Ga5AlN6 (space group Cm), at 7.5 GPa by HSE06@PBE → theoretical band gap 3.6 eV
rutile iridium dioxide by r2SCAN+rVV10 → volume 11 Å³ per atom [measured: volume = 10.68 Å³/atom (diffraction)]
Sr2NbZrO6 (space group P4/mmm) by MACE-MPA-0 (machine-learned potential) → volume 14 Å³ per atom
Pd2Ir2GeSi3 (space group Pm) by PET-OMat-S (machine-learned potential) → lowest optical phonon at the zone centre (negative if imaginary) 81.39 cm⁻¹
O3-NaVO2, on the lattice of NaCrO2 by rSCAN → net moment 0.5 μB per atom
Ta3VO10 (space group Pm) by DFT (PBE) → energy of formation -2.7 eV per atom
SrPtSb (space group P-6m2), +0.75% biaxial strain in the (0001) plane by WC → density of states within about 0.2 eV of the Fermi level 0.473 states/eV per atom, mean Fermi velocity 6.172 10⁵ m/s
tetragonal potassium hexafluoroantimonate(V) (space group P42/mcm), at 2.5 GPa by WC → volume 16 Å³ per atom
Pt8Ge3Si5 (space group Pm), +2% uniaxial strain along [100], other dimensions held by DFT (PBE) → density of states within about 0.4 eV of the Fermi level 0.292 states/eV per atom, energy relative to the unstrained cell 4.674 meV/atom, uniaxial stress, positive in tension 4.232 GPa
Th2SbN2 (space group I4/mmm), -2% biaxial strain in the (001) plane by DFT (r2SCAN) (remark: without LO-TO splitting) → top optical phonon 583 cm⁻¹
Ge2SeTe, isolated sheet, -2% uniaxial strain in its plane, at right angles to a shortest lattice vector by rev-vdW-DF2 → hole mass (harmonic mean over directions) 0.113 m_e, energy relative to the unstrained cell 1.274 meV/atom, uniaxial stress, positive in tension -0.997 N/m
ZrV2W3 (space group Cmmm), on the lattice of TaV2W3 by LDA (VWN) → theoretical band gap 0.0 eV
InAlN2 (space group P3m1), on the lattice of GaAlN2 by DFT (PBEsol) → lowest optical phonon at the zone centre (negative if imaginary) 112.9 cm⁻¹, mean electronic relative permittivity 5.579, long-wavelength refractive index (mean over directions) 2.362
HfVO4 (space group Pc), -0.75% biaxial strain in the (010) plane by SevenNet-0 (machine-learned potential) → energy relative to the unstrained cell 0.933 meV/atom, mean in-plane stress, positive in tension -1.810 GPa
Sc3InN4 (space group C2/m), +1.6% biaxial strain in the (100) plane by DFT (PBE) → theoretical smallest direct gap 1.473 eV
Co3NiSi4 (space group R3), -2% biaxial strain in the (11-20) plane by DFT (PBEsol) → density of states within about 0.2 eV of the Fermi level 0.379 states/eV per atom, mean in-plane stress, positive in tension -9.148 GPa
MgH2 (space group Imma), started as Imma by DFT-LDA → volume 16 Å³ per atom [measured: MgH2 (P42/mnm): volume = 10.27 Å³/atom (diffraction)]
Al (space group Im-3m), at 2 GPa by DFT (PBE) → theoretical band gap 0.0 eV [measured: Al (phase not stated) at ambient pressure: band gap = 0 eV (a metal, no gap)]
ZrGeO4 (space group I-4m2) by SevenNet-0 (machine-learned potential) → elastic constant C44 43.14 GPa, Poisson's ratio (Hill average) 0.365, longitudinal speed of sound in a polycrystal 6.855 km/s, transverse speed of sound in a polycrystal 3.156 km/s, elastic Debye temperature 450.1 K
Ta2NbN3 (space group Imm2), +2.4% biaxial strain in the (001) plane, other dimensions held by DFT (r2SCAN) → density of states within about 0.4 eV of the Fermi level 0.121 states/eV per atom, energy relative to the unstrained cell 28.86 meV/atom, mean in-plane stress, positive in tension 16.24 GPa
TiSiO4 (space group F-43m), at 6 GPa by DFT (PBEsol) → volume 20 Å³ per atom
NbW2Mo3S6Se6 (space group P-62m), +1.5% uniaxial strain along [0001] by rev-vdW-DF2 (remark: doubtful) → density of states within about 0.4 eV of the Fermi level 0.203 states/eV per atom
In3GaP4 (space group P3m1) by DFT (PBEsol) → theoretical band gap 0.5 eV [measured: In0.75Ga0.25P (P63mc): band gap = 1.6 eV (nanostructure, 10 K, photoluminescence assigned to band-to-band emission)]
A7 antimony, started as R-3m by PBEsol+D3(BJ) (remark: doubtful: it includes the strain energy of another functional's geometry) → energy relative to the Pm-3m structure 2.74 meV/atom
Cd2ZnBr6 (space group P-3m1) by PBE+D3(BJ) (remark: doubtful) → hole mass (harmonic mean over directions) 1.127 m_e
Pb3SnO (space group Pm-3m) by MACE-MPA-0 (machine-learned potential) → lowest optical phonon at the zone centre (negative if imaginary) -53.27 cm⁻¹
TaGe (space group P63/mmc) by DFT (r2SCAN) → density 9.661 g/cm³, mean distance to the nearest neighbour 2.541 Å, lattice constant a 4.450 Å, lattice constant c 5.082 Å, mean distance from the Ta site to its 4 nearest neighbours 2.555 Å
Pb2SnSe2Te (space group I4/mmm) by DFT (PBEsol) (remark: doubtful: it includes the strain energy of another functional's geometry) → energy of formation -0.4 eV per atom
Cd3S2Se (space group P3m1), at 3 GPa by DFT (PBEsol) → bulk modulus 72 GPa
zinc silicon nitride (space group P-6m2) by PBE+D3(BJ) (remark: without LO-TO splitting) → top optical phonon 722 cm⁻¹
A15 Zr3Au (space group Pm-3n) by DFT (r2SCAN) → density of states within about 0.2 eV of the Fermi level 0.905 states/eV per atom
LuAP (space group R3c), +1.6% biaxial strain in the (0001) plane, other dimensions held by DFT (PBEsol) → static permittivity 20 [measured: LuAlO3 (hexagonal): static permittivity = 10 (film, accumulation capacitance)]